First-principles data

When LaBr3 [Cmcm] is calculated with rev-vdW-DF2, the average volume per atom is 30.9 A^3/atom. In experiments on LaBr3 (P63/m), the volume is 30.98 Å³/atom (diffraction).
We ran PET-OMAD-S+D3(BJ) (machine-learned potential) on ordered Ag2Te0.5Se0.5 [P21] (remark: doubtful: it relaxed to a cell whose proportions differ from the given one's by over 8%) and found that its bulk elastic modulus is 78 GPa.
When Mg2SCl2 [R-3m] is calculated with LDA, the lowest zone-center optical phonon frequency (negative if imaginary) is 108.8 cm^-1.
We ran LDA on HfTiMoNi [P4mm] and found that its mean density of states in a window of roughly ±0.2 eV centred on EF is 0.846 states/eV per atom.
We ran vdW-DF on In5N2AsSb2 [R3m] and found that its mean density of states in a window of roughly ±0.2 eV centred on EF is 0.189 states/eV per atom.
When Li2ZnSiSe4 [I-4] is calculated with HSE06 (remark: without LO-TO splitting), the highest phonon wavenumber at q = 0 (without LO–TO splitting) is 421 cm^-1.
We ran r2SCAN+rVV10 on In3Al5P6Sb2 [R3m] (remark: doubtful: it includes the strain energy of another functional's geometry) and found that its formation enthalpy is -0.41 eV atom⁻¹.
When Ag2Al2SeS3 [C2] is calculated with SevenNet-0+D3(BJ) (machine-learned potential), the average volume per atom is 21.6 A^3/atom.
We ran r2SCAN+SOC on BaPdCuGa [R3m] and found that its computed bandgap is 0.00 eV.
When LiRhSe2 [R-3m] is calculated with r2SCAN (remark: doubtful), the effective mass of electrons is 0.61 m0.
When BaZnGe [P-6m2] is calculated with PBEsol, the average volume per atom is 26.5 A^3/atom. As measured, BaZnGe (P63/mmc) has a volume of 27.68 Å³/atom (diffraction).
When In2Ga2AlN5 [R3m] is calculated with rev-vdW-DF2, the formation enthalpy is -0.47 eV atom⁻¹.
When Hf2ZrTi3N6 [C2/m] (at 6 GPa) is calculated with HSEsol+SOC, the average volume per atom is 10.1 A^3/atom.
When NiPt5Cu4Ga2 [C2/m] (at 12 GPa) is calculated with r2SCAN, the d_max from Ni to its first coordination shell is 2.679 Å and the ΔV/V0 is -4.954 %.
When Sc2GeSb2Te7 [P-3m1] (+1% equibiaxial strain in (0001)) is calculated with LDA, the strain energy is 1.400 meV atom⁻¹ and the average in-plane stress (σxx + σyy)/2 (tensile > 0) is 0.802 GPa.
We ran r2SCAN on Zn2Si2PAs3 [C2] (+1% equibiaxial strain in (001)) and found that its average volume per atom is 21.1 A^3/atom.